* CuCl (space group Fm-3m): GGA-PBEsol elastic-constant Debye temperature T_D 188.6 K; vs experiment: CuCl (F-43m): Debye temperature = 179 K
* Li4SrSe2I2 (space group P4/mmm): PBE+D3 elastic-constant Debye temperature T_D 198.0 K
* cubic SZO: MACE-MPA-0 (machine-learned potential) elastic-constant Debye temperature T_D 560.0 K
* platinum palladium silicide Pt3PdSi4 (space group Pm, monoclinic): LDA elastic-constant Debye temperature T_D 355.8 K
* B1 C1 Zr2 (space group P4/mmm, tetragonal): r²SCAN elastic-constant Debye temperature T_D 617.3 K
* B2 nickel monoaluminide (space group Pm-3m, cubic): GGA-PBEsol elastic-constant Debye temperature T_D 529.9 K
* ordered Hg0.5Zn0.5S (space group P3m1, trigonal): GGA-PBE elastic-constant Debye temperature T_D 223.8 K
* In2GaP3 (space group P3m1): r²SCAN elastic-constant Debye temperature T_D 337.7 K
* Br1 Cl1 F2 Pb2 (space group P4mm, tetragonal): GGA-PBE elastic-constant Debye temperature T_D 167.5 K
* zirconium vanadium carbide ZrVC2 (space group P4/mmm, tetragonal): GGA-PBEsol elastic-constant Debye temperature T_D 797.7 K
* AlBNAs (space group P3m1): LDA elastic-constant Debye temperature T_D 715.9 K
* intermetallic Li2RhAl (space group F-43m, cubic): GGA-PBEsol elastic-constant Debye temperature T_D 415.2 K
* Ag3 Br1 Cl2 (space group Immm, orthorhombic): revPBE elastic-constant Debye temperature T_D 125.7 K
* ordered Sn0.375Si0.625 (space group Cmm2, orthorhombic): GFN1-xTB (tight binding) elastic-constant Debye temperature T_D 272.1 K
* I3 O9 Sc1 (space group P6_3, hexagonal): GGA-PBEsol elastic-constant Debye temperature T_D 257.6 K
* As2 B1 In3 P2 (space group Cm, monoclinic): PET-MAD-S 1.6 (machine-learned potential) elastic-constant Debye temperature T_D 273.0 K